Simulation summary

Compound & Space group & Case & Theory & Remark & Highest-frequency Γ mode without LO–TO splitting [cm^-1] & measured \\
\hline
YAgSe2 & P2/m & - & DFT-PBEsol & without LO-TO splitting & 206 & - \\
GaAl3As2Sb2 & P3m1 & - & DFT-HSE06 & without LO-TO splitting & 375 & - \\
Hf2ZrRh & P4/mmm & -0.8% uniaxial strain along [110] & PET-MAD-S 1.6 (machine-learned potential) & without LO-TO splitting & 156 & - \\
trigonal cesium zirconium chloride & P3̄m1, No. 164 & +0.5% axial strain in the [11̄00] direction & DFT-HSE06 & without LO-TO splitting & 320 & - \\
ilmenite-type magnesium metagermanate & R3̄, No. 148 & - & DFT-PBEsol & without LO-TO splitting & 686 & highest zone-centre phonon 719 cm⁻¹ (powder, 293 K, Raman spectroscopy) \\
KTlS2 & P-6m2 & - & PET-OMat-S (machine-learned potential) & without LO-TO splitting & 448 & - \\
monoclinic NiWS₄ & P2/c, No. 13 & - & DFT-PBEsol & without LO-TO splitting & 441 & - \\
chalcopyrite cadmium silicon phosphide & - & +2% (100) biaxial strain, out-of-plane dimension fixed & DFT-PBEsol & without LO-TO splitting & 449 & - \\
monoclinic BeCd₃Te₃S & Cm, No. 8 & lattice fixed to that of BeZn₃Te₃S & DFT-PBEsol & without LO-TO splitting & 667 & - \\
monoclinic Ir₂CoNi & C2/m, No. 12 & -0.75% axial strain in the [100] direction & MACE-MPA-0 (machine-learned potential) & without LO-TO splitting & 236 & - \\
monoclinic HfSSe & C2/m, No. 12 & - & r2SCAN+rVV10 & without LO-TO splitting & 314 & - \\
trigonal SrLaPt₂Zn₂ & P3̄m1, No. 164 & - & BLYP & without LO-TO splitting & 174 & - \\
β-silicon nitride & - & +2.25% shear deformation between [0001] and [112̄0] & GFN1-xTB (tight binding) & without LO-TO splitting & 849 & unstrained Si3N4 (P63/m): highest zone-centre phonon 1047 cm⁻¹ (Raman) \\
TaWNb4 & Cmmm & - & PET-OMat-S (machine-learned potential) & without LO-TO splitting & 194 & - \\
orthorhombic zirconium digermanide & Fddd, No. 70 & lattice fixed to that of TaGe₂ & DFT-HSE06 & without LO-TO splitting & 336 & - \\
orthorhombic CaPdGa₂Si & Imm2, No. 44 & - & DFT-PBEsol & without LO-TO splitting & 357 & - \\
Sn3S3Se2Te & P3m1 & - & r2SCAN+rVV10 & without LO-TO splitting & 330 & - \\
trigonal In₃Al₃NP₅ & P3m1, No. 156 & +1% axial strain in the [11̄00] direction & DFT-r2SCAN & without LO-TO splitting & 523 & - \\
HfGe2 & Cmcm & -4.5% biaxial strain in the (010) plane, other dimensions held & DFT-PBEsol & without LO-TO splitting & 295 & - \\
orthorhombic FrRb₃Br₄ & Cmmm, No. 65 & - & PET-MAD-S 1.6 (machine-learned potential) & without LO-TO splitting & 89 & - \\
hexagonal Ta₃TiV₂N₆ & P6̄, No. 174 & - & PET-OMAD-S (machine-learned potential) & without LO-TO splitting & 713 & - \\
hexagonal WNb₅C₆ & P6̄m2, No. 187 & - & DFT-PBEsol & without LO-TO splitting & 706 & - \\
tetragonal LiSrN & P4₂/mmc, No. 131 & - & DFT-PBEsol & without LO-TO splitting & 620 & - \\
tetragonal Hg₃Cu & I4/mmm, No. 139 & - & PET-MAD-S 1.6 (machine-learned potential) & without LO-TO splitting & 102 & - \\
InGa2AlP4 & R3m & - & DFT-PBEsol & without LO-TO splitting & 439 & - \\
α′-Ag3In & Pm-3m & -0.5% uniaxial strain along [111] & PET-OMAD-S (machine-learned potential) & without LO-TO splitting & 158 & - \\
rhombohedral Zn₄SSeTe₂ & R3m, No. 160 & - & DFT-r2SCAN & without LO-TO splitting & 306 & - \\
orthorhombic Ti₅Te & Cmmm, No. 65 & under 4 GPa pressure & DFT-HSE06 & without LO-TO splitting & 307 & - \\
hexagonal YPtAs & P6̄m2, No. 187 & - & DFT-PBEsol & without LO-TO splitting & 229 & - \\
ilmenite-type nickel(II) titanate & - & +4.5% uniaxial deformation along [11̄00], cell otherwise fixed & rigid-ion Morse (force field) & not the ground state; without LO-TO splitting & 771 & unstrained NiTiO3 (R-3): highest zone-centre phonon 705 cm⁻¹ (powder, Raman spectroscopy) \\
RuNiMgGa & F-43m & on the lattice of RuNiZnGa & DFT-r2SCAN & without LO-TO splitting & 363 & - \\
hexagonal lanthanum fluorosulfide & P6̄m2, No. 187 & - & DFT-PBEsol & without LO-TO splitting & 345 & - \\